formula, symmetry, case, measured, method, remark, result
PbMgPF, P4/nmm, -, -, r2SCAN+rVV10, -, calculated minimum direct energy gap 0.974 eV
HfSn4Se10, P-3m1, "ε = -4.5% along [1-100], all other strain components zero", -, HSE06+D3, -, calculated minimum direct energy gap 1.500 eV; ΔE vs. the undeformed cell 20.17 meV atom⁻¹; uniaxial tensile stress (negative in compression) -5.689 GPa
SrCuSBr, P4/nmm, -, -, DFT-r2SCAN, -, calculated minimum direct energy gap 0.831 eV
LiLaNiSi, F-43m, -, -, B3LYP, -, calculated minimum direct energy gap 1.685 eV
YTaN2O, Pmc2_1, external pressure of 10 GPa, "YTaN2O (alloy, Pnma) at ambient pressure: band gap 2.1 eV (diffuse reflectance)", DFT-r2SCAN, -, calculated minimum direct energy gap 2.468 eV
C15H10O2, P-1, external pressure of 2 GPa, -, GW (G₀W₀@r2SCAN), -, calculated minimum direct energy gap 3.226 eV
HRhS2, Pmn2_1, "(010) biaxial strain, ε_∥ = +1.6%, ε_⊥ = 0", -, sX-LDA, "doubtful: the k-points may have missed a band edge, or a crossing of bands", calculated minimum direct energy gap 1.596 eV
alpha-cesium lead bromide, -, -, -, GW (G₀W₀@PBE), -, calculated minimum direct energy gap 2.579 eV
Ag2ZnSiO4, Pc, +1.5% isotropic strain within the (010) plane, -, DD-PBE0, -, calculated minimum direct energy gap 2.653 eV
In2Al6As7P, P3m1, -, -, DFT-HSE06, -, calculated minimum direct energy gap 1.806 eV
CaWO4, I41/a, -1.5% uniaxial strain along [001], -, vdW-DF3-opt1, -, calculated minimum direct energy gap 4.045 eV
AgLi2InF6, R3, same cell size and shape as NaLi2InF6, -, DFT-r2SCAN, -, calculated minimum direct energy gap 2.523 eV